Simulation summary

* Pt4Au3 [R3]: PBEsol volume 15.8 Å³ per atom
* rhombohedral HfTi3CrC5 [R3m], (0001) biaxial strain, ε = -2.25%: PBEsol density of states within about 0.2 eV of the Fermi level 0.268 states/eV per atom, energy relative to the unstrained cell 18.31 meV/atom, mean in-plane stress, positive in tension -13.25 GPa
* tetragonal Cd4HgSe5 [I-4]: HSE06 electron effective mass 0.09 electron masses
* MnPd3PtNi3 [P-4m2]: LDA (remark: doubtful) magnetic moment 0.67 μB per atom
* orthorhombic Ba3Pd2Cd2 [Immm]: PET-OMat-S (machine-learned potential) formation energy -0.44 eV per atom
* Se2S [P21], -3.6% biaxial strain in the (001) plane: HSE06+D3 strain normal to the (001) plane 0.487 %
* MgMnW2O8 [P2], spins parallel: TASK magnetic moment 0.42 μB per atom
* orthorhombic SrCuO2 [Cmcm], under uniaxial strain of -1% in the [010] direction: r2SCAN density of states within about 0.2 eV of the Fermi level 0.360 states/eV per atom, spin polarisation near the Fermi level -68.46 %, largest spin moment on one atom 0.566 μB, energy relative to the unstrained cell 0.495 meV/atom, uniaxial stress, positive in tension -1.276 GPa
* HfSnS4 [P2/m]: SOGGA (remark: doubtful: it includes the strain energy of another functional's geometry) formation energy -0.95 eV per atom
* tetragonal BaCdO2 [P4/nmm]: mBJ median energy of the optical transitions 8.119 eV
* orthorhombic LaSO [Cmce], applied [100]–[001] shear of +2.4%: PBEsol energy relative to the unstrained cell 1.128 meV/atom, shear stress 0.796 GPa
* geikielite (magnesium titanate) [R-3], under uniaxial strain of -3% in the [0001] direction: r2SCAN volume 10.0 Å³ per atom; vs experiment: unstrained MgTiO3 (R-3): volume 10.25 Å³/atom (diffraction)